Ba₂HI₂F [P-4m2], 600 K
functional: r2SCAN+rVV10
cubic forces at classical thermal displacements percent of harmonic: 28
four phonon percent of heat carrying phonons scattering: 27
tunnelling percent of conductivity: 12

Li₂Sn(OH)₆·2H₂O [P2₁/c], hole transport
functional: HSE06+SOC
remark: The holes are so heavy that they may hop rather than move in bands, which the calculation assumes
Seebeck coefficient at 900 K (doping 1e+18 per cm³): 914 μV/K
Seebeck coefficient at 900 K (doping 1e+19 per cm³): 716 μV/K
Seebeck coefficient at 900 K (doping 1e+20 per cm³): 518 μV/K
Seebeck coefficient at 900 K (doping 1e+21 per cm³): 320 μV/K

YAuAl [Pnma]
functional: DFT-r2SCAN
highest phonon frequency: 304 cm-1
mean phonon frequency: 154 cm-1
Debye temperature of the mean phonon frequency: 296 K
widest phonon gap: 50 cm-1
zero point energy: 28.7 meV/atom
isochoric specific heat at 298 K: 0.226 J/(g K)

TlBiTe2 [R-3m]
functional: HSE06+SOC
undoped conductivity over relaxation time (a, 300 K): 0.64 ×10¹⁸ per Ω m s
undoped conductivity over relaxation time (a, 600 K): 3.2 ×10¹⁸ per Ω m s
undoped conductivity over relaxation time (a, 900 K): 7.7 ×10¹⁸ per Ω m s
undoped conductivity over relaxation time (c, 300 K): 0.32 ×10¹⁸ per Ω m s
undoped conductivity over relaxation time (c, 600 K): 2.0 ×10¹⁸ per Ω m s
undoped conductivity over relaxation time (c, 900 K): 5.0 ×10¹⁸ per Ω m s

Ag₂HgSiSeS₃ [Cm]
functional: DFT-r2SCAN
largest longitudinal e: 0.42 C/m²
largest longitudinal d: 13.0 pC/N
largest shear d: 24.0 pC/N
largest longitudinal g: 101 mV m/N
largest thickness coupling k2: 1.9 %
largest shear thickness coupling k2: 7.9 %

T′-phase La₂CuO₄
functional: DFT-r2SCAN
highest phonon frequency: 566 cm-1
highest longitudinal phonon frequency at gamma: 541 cm-1
mean phonon frequency: 268 cm-1
Debye temperature of the mean phonon frequency: 515 K
widest phonon gap: 0 cm-1
zero point energy: 49.9 meV/atom
experimental value: La2CuO4 (Cmce): Debye temperature = 385 K (calorimetric, quoted from Junod's 1989 specific-heat review)

BaZnCl₄ [Pbcn], hole transport
functional: HSE06+SOC
Seebeck coefficient at 300 K (doping 1e+18 per cm³): 599 μV/K
Seebeck coefficient at 300 K (doping 1e+19 per cm³): 402 μV/K
Seebeck coefficient at 300 K (doping 1e+20 per cm³): 218 μV/K
Seebeck coefficient at 300 K (doping 1e+21 per cm³): 88 μV/K

Pb15TiO17 [Pmm2]
functional: r2SCAN+rVV10
remark: without LO-TO splitting
highest zone-center phonon: 778 cm-1